[revTPSS] kosmochlor (NaCrSi2O6): isotropic modulus of rigidity = 72.6 GPa, aggregate Young's modulus = 181 GPa, polycrystalline Poisson's ratio ν = 0.248, stiffness matrix element C11 = 213 GPa, stiffness matrix element C12 = 87.5 GPa, stiffness matrix element C13 = 55.8 GPa
[revPBE] cubic TiCoSn (F-43m): magnetization M = 0.29 μB per atom; vs lab value: saturation moment per atom = 0.119 μB (C1_b half-Heusler)
[GGA-PBEsol] argyrodite-type Ag7AsS6: lattice parameter a = 10.343 Å; vs lab value: a = 10.475 Å (diffraction)
[RPBE] A15 Mo3Al: enthalpy of formation = -0.23 eV atom⁻¹